Calculated properties

compound; space group; system; theory; remark; result; measured
K3ErV2O8; P-3m1; -; PBEsol+U; doubtful; computed maximum bandgap in the neighbourhood of the Fermi energy 3.565 eV; -
NbS; No. 164; boron dopant on a sulfur site, 1-in-18 replacement; SevenNet-l3i5 (machine-learned potential); -; substitutional energy 0.48 eV; -
ordered GaP0.5As0.5; No. 1; +2% in-plane biaxial strain, (010)-oriented (pseudocubic {110}); DFT-PBEsol; -; "lattice parameter a 3.882 angstrom; length of lattice vector b 6.909 angstrom; c lattice constant 6.930 angstrom"; -
TiSnS3Se; -; neutral Se vacancy (next to 2 Sn and 1 Ti) in a sheet, 36-atom cell, from the pure elements; PET-OMat-S (machine-learned potential); -; formation energy 0.86 eV; -
RbO4I; No. 88; -; DFT-HSE06; -; V/N 19.7 Å³/atom; volume = 19.04 Å³/atom (diffraction)
Ti4SiC2S; No. 187; (11-20) facet, 4.6 Å thin film; DFT-PBEsol; -; electronic density of states near the Fermi level (within about 0.2 eV) 0.534 states/eV per atom; -
Ba3ZrRu2O9; No. 194; sulfur dopant on an oxygen site (next to 2 Ru), 1-in-18 replacement; DFT-PBEsol; -; substitutional energy 2.48 eV; -
Sr2ZrMnO6; No. 225; potassium dopant on a strontium site, 1-in-8 replacement; DFT-PBEsol; not the ground state; "computed maximum bandgap in the neighbourhood of the Fermi energy 1.050 eV; computed E_LUMO − E_HOMO 0.000 eV"; -
MoRhPt; No. 107; (110) facet, 9.7 Å thin film; DFT (LDA); -; work function 5.20 eV; -
Au2Cu2SnSb; I4mm; -; DFT-r2SCAN; -; electronic density of states near the Fermi level (within about 0.4 eV) 0.314 states/eV per atom; -
YFeIrSi2; No. 119; (100) facet, 4.0 Å thin film; N12; doubtful: it includes the strain energy of another functional's geometry; surface energy 2.49 J m⁻²; -
LaPt4Ni; P-31m; -; r2SCAN+SOC; -; electronic density of states near the Fermi level (within about 0.4 eV) 0.714 states/eV per atom; -
MgAuCu2; No. 139; (100) facet, 7.7 Å thin film; HSEsol+SOC; -; computed E_gap 0.00 eV; -
zincblende CdSe; -; mercury dopant on a cadmium site, 1-in-16 replacement; DFT-r2SCAN; -; substitutional energy 1.04 eV; -
Ti2PdZn; No. 139; (100) facet, 5.8 Å thin film; PET-MAD-S 1.6 (machine-learned potential); -; surface energy 1.89 J m⁻²; -
Ba5ZnIn2; -; (010)-oriented film, approximately 7 Å thick, indexed in the ordered unit cell, with Sr on the outermost Ba sites; optB88-vdW; -; computed E_gap 0.00 eV; -
SrCuO4; No. 2; -; DFT-r2SCAN; -; formation enthalpy -1.31 eV per atom; -
ordered GaP0.125As0.875; No. 146; -; DFT-HSE06; -; computed E_LUMO − E_HOMO 0.142 eV; -
Ru7IrSi8; No. 69; -; DFT-HSE06; doubtful; electronic density of states near the Fermi level (within about 0.4 eV) 0.154 states/eV per atom; -
HfW3N2; No. 99; bismuth dopant on a tungsten site (site 3 of 3), dopant: Bi, 8.33%; DFT-HSE06; -; electronic density of states near the Fermi level (within about 0.4 eV) 0.219 states/eV per atom; -
Cu2NiAsS4; I-42m; Ag substituting for Cu, 1 in 8; r2SCAN+rVV10; -; electronic density of states near the Fermi level (within about 0.4 eV) 0.533 states/eV per atom; -
NaGe6; No. 63; -; DFT-HSE06; -; electronic density of states near the Fermi level (within about 0.4 eV) 0.267 states/eV per atom; -
Ga3Al3PSb5; No. 25; neutral aluminum-on-gallium antisite defect (site 2 of 3), periodic cell with 24 atoms; LAK; -; "computed maximum bandgap in the neighbourhood of the Fermi energy 0.914 eV; computed E_LUMO − E_HOMO 0.914 eV"; -
Ba4CaInAl5; No. 187; neutral barium vacancy (14-fold site), periodic cell with 44 atoms; DFT-PBEsol; -; electronic density of states near the Fermi level (within about 0.4 eV) 0.659 states/eV per atom; -
Ti4AuZn; No. 123; -; BLYP; -; electronic density of states near the Fermi level (within about 0.2 eV) 0.736 states/eV per atom; -
Ag5Sn; Cmmm; (100) surface, 8.4 Å film; DFT-PBEsol; -; work function 4.36 eV; -
InAl6P4As3; R3m; Ge substituting for P (site 3 of 4), 1 in 12; DFT-r2SCAN; -; "computed maximum bandgap in the neighbourhood of the Fermi energy 1.429 eV; computed E_LUMO − E_HOMO 0.000 eV"; -
TaSnPt2Se8; No. 6; neutral native tantalum interstitial, periodic cell with 24 atoms; r2SCAN+D3(BJ); -; maximum host-atom displacement Δr_max 2.535 angstrom; -
NaAgIn2Te4; No. 121; (100) facet, 9.6 Å thin film; DFT-r2SCAN; -; computed smallest direct gap 0.917 eV; -
VPt4SSe9; No. 156; antimony dopant on a selenium site (site 8 of 9), 1-in-27 replacement; PET-OMat-S (machine-learned potential); doubtful: it includes the strain energy of another functional's geometry; substitutional energy 0.48 eV; -
ordered Ga0.4Al0.6As0.4Sb0.6; No. 160; -; PET-OMAD-S+D3(BJ) (machine-learned potential); -; bulk modulus 59 GPa; -
HgCN2; No. 14; antimony dopant on a mercury site, 1-in-8 replacement; DFT-HSE06; -; "computed maximum bandgap in the neighbourhood of the Fermi energy 1.755 eV; computed E_LUMO − E_HOMO 0.000 eV"; -